DFT results

With r2SCAN, we obtain for Ti3Mo5 [Cmmm] a ΔHf of -0.1 eV/atom.

In experiments on CsPbI3 (Pnma), the volume is 44.39 Å³/atom (293 K, diffraction). Calculations on CsPbI3 [Cmcm] with LAK yield an atomic volume of 48 A^3/atom.

Calculations on NaTlAu2I4 [I222] with r2SCAN yield an atomic volume of 38 A^3/atom.

Calculations on trigonal In2Al4P5Sb [P3m1, trigonal] ((10-10) in-plane biaxial strain of +1%) with HSE06 yield a theoretical direct band gap of 1.163 eV, an E(ε) − E(0) of 2.200 meV/atom and an average in-plane stress (σxx + σyy)/2 (tensile > 0) of 1.493 GPa.

Calculations on monoclinic vanadium selenide V2Se3 [C2/m, monoclinic] with rVV10 yield a theoretical band-gap energy of 0.0 eV.

With HSE06, we obtain for triclinic PtSCl2 [P-1, triclinic] ((100) biaxial strain, ε∥ = +2.4%, ε⊥ = 0) a theoretical band-gap energy of 2.8 eV.

With PET-MAD-S 1.6 (machine-learned potential), we obtain for orthorhombic Ta-Nb-Ir-Ga compound Ta2NbIr3Ga3 [Amm2, orthorhombic] (remark: without LO-TO splitting) a highest Γ-point phonon frequency of 243 cm-1.

Calculations on Fe14AlGe [Cmmm] with PBEsol yield an a of 5.673 Å, a length of lattice vector b of 7.886 Å, a unit cell dimension c of 7.916 Å, a volumetric mass density of 8.267 g cm⁻³ and a mean nearest-neighbor separation of 2.413 Å.

Calculations on orthorhombic Sr4SeTe3 [Cmmm, orthorhombic] with vdW-DF-cx yield a theoretical direct band gap of 1.635 eV.

Calculations on hexagonal sodium silver copper telluride Na2AgCuTe2 [P-6m2, hexagonal] with PBEsol yield a volumetric mass density of 5.298 g cm⁻³, a mean nearest-neighbor separation of 2.861 Å, an a of 4.546 Å, a unit cell dimension c of 8.277 Å and a mean distance d_avg of the 12 nearest atoms from the Na site of 3.342 Å.

With PET-OMAD-S (machine-learned potential), we obtain for tetragonal Sr-In-Ag-Ga compound Sr2InAg4Ga3 [P-4m2, tetragonal] a lowest optical phonon frequency at Γ (imaginary shown as negative) of 47.53 cm-1.

With r2SCAN, we obtain for hexagonal strontium titanium hafnium oxide SrTi2HfO6 [P-6m2, hexagonal] (constrained to the SrAl2HfO6 lattice) an average DOS within approximately ±0.2 eV of the Fermi level of 0.234 states/eV per atom, a near-EF spin polarization of 56.95 % and a maximum local spin moment of 0.839 μB.

In the lab, S (Fddd) at ambient pressure shows a band gap of 2.65 eV (direct). Calculations on S [C2/c] (at 3 GPa) with HLE16 yield a theoretical band-gap energy of 2.1 eV.

With LDA, we obtain for trigonal Ga2Al4As5P [P3m1, trigonal] an atomic volume of 22 A^3/atom.

Calculations on orthorhombic Ni-Co-Cu-Al compound NiCo2Cu2Al [Imm2, orthorhombic] with HSE06 (remark: doubtful: it includes the strain energy of another functional's geometry) yield a ΔHf of -0.1 eV/atom.

With PET-OMAD-S (machine-learned potential), we obtain for tetragonal niobium selenide Nb5Se2 [I4/mmm, tetragonal] (remark: doubtful: it includes the strain energy of another functional's geometry) a ΔHf of -0.5 eV/atom.

With HSE06, we obtain for monoclinic cadmium magnesium tungsten oxide Cd2MgWO6 [P2_1/c, monoclinic] a theoretical band-gap energy of 4.0 eV.

With r2SCAN, we obtain for monoclinic silver lanthanum gallium oxide Ag3LaGa2O6 [C2/m, monoclinic] (-1% uniaxial strain parallel to [100]) an electron effective mass of 0.40 m₀.

Calculations on tetragonal RbKBrI [P4/mmm, tetragonal] with PET-OMat-S+D3(BJ) (machine-learned potential) yield a lowest optical phonon frequency at Γ (imaginary shown as negative) of 25.92 cm-1.

Calculations on tetragonal strontium tin selenide SrSnSe2 [P4/mmm, tetragonal] with WC yield a relative energy E_rel (reference: Cm structure) of 1.62 meV/atom.

With PBEsol, we obtain for trigonal lanthanum scandium aluminum oxide LaScAl2O6 [P-3m1, trigonal] (+1% uniaxial strain parallel to [11-20]) an atomic volume of 12 A^3/atom.

With HSE06, we obtain for trigonal B2SbAs [P3m1, trigonal] a theoretical band-gap energy of 1.2 eV.

Calculations on hexagonal AlB2N3 [P6_3/m, hexagonal] with r²SCAN+SOC (remark: doubtful: it includes the strain energy of another functional's geometry) yield a ΔHf of -1.2 eV/atom.

With r2SCAN, we obtain for ScIn6GaN8 [P3m1] a harmonic average of the effective mass of holes over crystal directions of 0.313 m₀ and a median photon energy hν for optical transitions of 5.349 eV.

With PBEsol, we obtain for rhombohedral Pd-Cu-Li compound PdCu2Li2 [R-3m, rhombohedral] (remark: without LO-TO splitting) a highest Γ-point phonon frequency of 457 cm-1.

With LDA, we obtain for tetragonal Pu-In compound PuIn3 [P4/mmm, tetragonal] (remark: not the ground state; doubtful: it includes the strain energy of another functional's geometry) a ΔHf of -0.3 eV/atom.

Calculations on hexagonal GaBN2 [P-6m2, hexagonal] with HSE06+D3 yield a theoretical band-gap energy of 2.8 eV.

With r2SCAN, we obtain for tetragonal Cs2HAuBr6 [I4/mmm, tetragonal] (constrained to the Cs2HAuI6 lattice) a theoretical direct band gap of 1.464 eV.

Calculations on orthorhombic Co-Ag compound CoAg5 [Cmmm, orthorhombic] with PBEsol (remark: not the ground state) yield an atomic volume of 16 A^3/atom.

Calculations on trigonal rubidium magnesium chromium fluoride RbMgCrF6 [P312, trigonal] with r2SCAN yield a Voigt–Reuss–Hill shear modulus of 18.36 GPa, an E_Hill of 48.11 GPa, an elastic modulus C11 of 84.83 GPa, an elastic modulus C12 of 40.71 GPa, an elastic modulus C13 of 24.91 GPa and an elastic modulus C33 of 50.02 GPa.

With r2SCAN, we obtain for orthorhombic RuCo2IrRh2Al6 [Pmm2, orthorhombic] (Pmm2 chemical order, 17% hetero-pairs) a net magnetic moment μ of 0.1 μ_B/atom.

With r2SCAN, we obtain for monoclinic Mg2Cu4SiGeS6Se2 [Cm, monoclinic] a theoretical band-gap energy of 1.2 eV.